cubic boron monoarsenide in F-43m, no. 216; PBEsol; formation energy: -0.04 eV per atom
PtNiGeSi in P21/m; r²SCAN (remark: doubtful: it includes the strain energy of another functional's geometry); formation energy: -0.48 eV per atom
ZnTe (zinc telluride) in P63mc, no. 186; PBEsol; formation energy: -0.40 eV per atom [experiment: ZnTe (F-43m): formation enthalpy = -120 kJ/mol (298 K, thermochemical tables)]
SrMg2 in Fd-3m, no. 227; PET-OMAD-S (machine-learned potential); formation energy: -0.10 eV per atom [experiment: SrMg2 (Laves phase, P63/mmc): formation enthalpy = -21.3 kJ/mol]
ZrNbSiGe in Pmm2, no. 25; PET-OMat-S (machine-learned potential); formation energy: -0.44 eV per atom
NbWMo2S8 in Imm2, no. 44; r2SCAN+D3(BJ); formation energy: -1.10 eV per atom
La2AsF2Cl in P4mm, no. 99; PBE; formation energy: -2.80 eV per atom
In2GaAlSe6 in P-6m2, no. 187; PBE; formation energy: -0.46 eV per atom
WTeO6 in R-3, no. 148; PBE; formation energy: -1.28 eV per atom
InGa3As2Sb2 in R3m, no. 160; PET-MAD-S 1.6 (machine-learned potential); formation energy: -0.30 eV per atom
WReSe4 in P21/m, no. 11; r²SCAN (remark: doubtful: it includes the strain energy of another functional's geometry); formation energy: -0.42 eV per atom
Cr2MoO9 in Cmmm, no. 65; PBE; formation energy: -1.40 eV per atom